DFT results

In2Te5 (diindium pentatelluride) (I4/m, No. 87) / r2SCAN+D4 / lowest optical phonon at the zone centre (negative if imaginary): 45.68 cm⁻¹ / mean electronic relative permittivity: 12.04 / long-wavelength refractive index (mean over directions): 3.469
Sn2Si (Imma, No. 74) / DFT-PBE / density of states within about 0.2 eV of the Fermi level: 0.109 states/eV per atom
CuO (P42/mmc), -2% uniaxial strain along [110] / AM05 / lowest optical phonon at the zone centre (negative if imaginary): 161.5 cm⁻¹
ordered In0.5Ga0.5Te (I222, No. 23), ε_biax = -4.5% in the (001) plane, all other strains zero / DFT-PBE (remark: without LO-TO splitting) / highest zone-center phonon frequency: 205 cm⁻¹
8H-zinc monosulfide, (0001) plane strained biaxially by -0.8% / Stillinger-Weber (force field) / volume: 19.6 Å³ per atom [measured: unstrained ZnS (8-layer polytype, P63mc): volume 19.71 Å³/atom (diffraction)]
Na3As (trisodium arsenide) (P6_3/mmc, No. 194) / DFT-PBEsol / lattice constant a: 5.045 Å / lattice constant c: 8.987 Å / density: 2.412 g/cm³ / mean distance to the nearest neighbour: 2.940 Å [measured: a = 5.1 Å (hP8), density 2.328 g/cm³ (hexagonal)]
ZrSnSe4, two-dimensional structure, cell parameters taken from ZrSnS4 / AM05 / work function: 5.59 eV
NbWTaSi6 (Fmm2) / DFT-PBEsol / volume: 14.1 Å³ per atom
PtFe5 (Cmmm) / DFT-PBE / formation energy: -0.05 eV per atom
Cd2Zn2S3Se (P3m1, No. 156) / DFT-r2SCAN / mean electron effective mass: 0.16 electron masses
AgGaSSe (P3m1, No. 156), cell parameters taken from InGaSSe / PBE+D3(BJ)-ATM / density of states within about 0.2 eV of the Fermi level: 0.715 states/eV per atom
zinc-blende CdS (F-43m) / DFT-HSE06 / calculated band gap: 1.84 eV [measured: band gap 2.42 eV (sphalerite, 298 K)]
In2Sb2SeTe5 (Cm, No. 8) / HSEsol / calculated band gap: 0.00 eV
alpha-elemental tin (Fd-3m, No. 227) / DFT-PBEsol / volume: 34.8 Å³ per atom [measured: volume 34.19 Å³/atom (diffraction)]
shandite Co3Sn2S2, (0001) plane strained biaxially by -0.5% / DFT-PBE / volume: 15.7 Å³ per atom [measured: unstrained Co3Sn2S2 (R-3m): volume 15.54 Å³/atom (diffraction)]
L12 Pt3Ag, (110) plane strained biaxially by +1% / DFT (LDA) / volume: 15.2 Å³ per atom [measured: unstrained Pt3Ag (Pm-3m): volume 14.83 Å³/atom (diffraction)]
Hf3TiAl2C2 (P-3m1, No. 164), (0001) plane strained biaxially by +1.5% / PET-OMAD-S (machine-learned potential) / energy relative to the unstrained cell: 6.048 meV/atom / mean in-plane stress, positive in tension: 4.057 GPa
AgTiAl2 (P-6m2, No. 187) / DFT (LDA) / volume: 15.6 Å³ per atom
T1-phase sodium metaniobate / HSE06@PBE / calculated band gap: 3.63 eV [measured: NaNbO3 (Pbcm): band gap 3.48 eV]
Pb3Be3S2Se4 (P4mm, No. 99) / PET-OMat-S (machine-learned potential) / lowest optical phonon at the zone centre (negative if imaginary): -383.8 cm⁻¹
CdHgMg2Se4 (Pmm2, No. 25) / PET-OMAD-S (machine-learned potential) / shear modulus (Hill average): 13.07 GPa / Young's modulus (Hill average): 35.94 GPa
ordered Hf0.25Ti0.75O2 (Cmmm, No. 65), (100) plane strained biaxially by -3% / GFN1-xTB (tight binding) (remark: doubtful) / mean electron effective mass: 3.51 electron masses
TaMo3S8 (P-6m2, No. 187) / optB88-vdW / formation energy: -1.13 eV per atom
LuPbAsI2 (P-6m2, No. 187) / r2SCAN+rVV10 / calculated smallest direct gap: 1.220 eV